Calculated properties

[BEEF-vdW] LaPt3Al2 (space group P6/mmm), Pb substituting for Al, 1 in 12 (remark: doubtful: it includes the strain energy of another functional's geometry): substitution energy E_sub = 2.65 eV
[HSE06] Al2Ga2As3Sb (space group #8), neutral vacancy on the Sb sublattice (V(Sb)) (site 1 of 2), simulation box of 48 atoms: computed highest occupied to lowest unoccupied eigenvalue gap = 0.000 eV
[HSE06] Ta3VN4 (space group P-6m2), neutral V-on-Ta antisite (site 2 of 2), 32-atom cell: computed highest occupied to lowest unoccupied eigenvalue gap = 0.000 eV
[PBEsol] Ag2HgSiS3Te (space group Cm): volume per atom = 23.5 Å^3/atom
[r2SCAN-L] Al2InSc4N7 (space group #8), neutral In-on-Sc antisite (In(Sc)) (site 1 of 4), vs. pure elements, 42 atoms/cell (remark: doubtful: it includes the strain energy of another functional's geometry): ΔEf = 4.67 eV
[SCAN+rVV10] ordered Cd0.6Zn0.4S, film, in (100) orientation,, thickness ≈ 8 Å, indexed as {110} in the underlying cubic cell, Te substituted for the outermost S: E_vac − E_VBM = 5.02 eV
[HSE06] BaN3Br (space group #11): median optical transition energy = 8.883 eV
[r2SCAN] RhTi2 (space group #63): volume per atom = 15.2 Å^3/atom
[r2SCAN+rVV10] Al3In4P2As5 (space group #8), Si-on-As substitution (Si(As)) (site 1 of 5), 1-in-15 replacement: substitution energy E_sub = 2.14 eV
[HSE12] MgCd2SeTe2 (space group Cm), neutral Mg-on-Cd antisite (site 3 of 4), 36-atom cell: computed width of the largest electronic gap close to EF = 2.209 eV, computed highest occupied to lowest unoccupied eigenvalue gap = 2.209 eV
[r2SCAN] NiIrScY (space group #216), neutral Ni-on-Ir antisite (Ni(Ir)), vs. pure elements, 32 atoms/cell: ΔEf = 1.36 eV
[HSE06] Zn10Co2Y (space group #12), neutral vacancy on the Zn sublattice (V(Zn)) (14-fold site), vs. pure elements, 26 atoms/cell (remark: doubtful: it includes the strain energy of another functional's geometry): ΔEf = 1.09 eV
[PBEsol] zirconium orthosilicate (space group #141), Se-on-Si substitution (Se(Si)), 1-in-6 replacement: substitution energy E_sub = 7.86 eV
[PBEsol] Al3Zn4 (space group #176), neutral Al-on-Zn antisite (Al(Zn)) (next to 3 Al and 9 Zn), 28-atom supercell, Al-rich conditions: ΔEf = 0.17 eV
[HSE03] MoPt3 (space group Pmmm), Ni substituting for Pt (next to 4 Mo and 8 Pt), 16.7% Ni: DOS near EF (about ±0.4 eV) = 0.623 states/eV per atom
[rVV10] Tl2CaO4 (space group #63), neutral vacancy on the Tl sublattice (V(Tl)), simulation box of 42 atoms (remark: doubtful): net magnetic moment of the simulation cell (spin only) = 0.335 μ_B, maximum site-projected spin moment = 0.046 μ_B
[DD-RSH-CAM] SnHgTl2Se4 (space group #121), Te-on-Se substitution (Te(Se)), x_Te = 6.25% (remark: doubtful: the step to a band edge, which was taken from another method's bands, may not hold here): computed width of the largest electronic gap close to EF = 1.453 eV, computed highest occupied to lowest unoccupied eigenvalue gap = 1.453 eV [observed: undoped SnHgTl2Se4 (I-42m): band gap 1.26 eV]
[PBEsol] Y6PAs5 (space group #12), neutral vacancy on the As sublattice (V(As)) (site 1 of 3), simulation box of 36 atoms: DOS near EF (about ±0.4 eV) = 0.222 states/eV per atom
[HSE12] Al4CuTi2 (11-20) (space group #160), d_slab = 4.2 Å (remark: doubtful: the cells may differ in a second way, such as a distortion that only some of them made, so their differences needn't come from the stated change): work function Φ = 4.07 eV
[HSE06] CaLiN (space group #131), neutral H interstitial (H(i)), simulation box of 24 atoms: computed width of the largest electronic gap close to EF = 1.773 eV, computed highest occupied to lowest unoccupied eigenvalue gap = 0.000 eV
[PBEsol] Cu4MoTaTi6 (space group #139): volume per atom = 14.7 Å^3/atom
[r2SCAN+SOC] SnRa2 (111) (space group #225), d_slab = 4.9 Å: CBM depth below vacuum = 2.01 eV
[r2SCAN] RhMoNbTa (space group #216): DOS near EF (about ±0.4 eV) = 0.858 states/eV per atom
[PBEsol] orthorhombic YFeO3 (space group Pnma): volume per atom = 10.5 Å^3/atom [observed: volume 11.19 Å³/atom (diffraction)]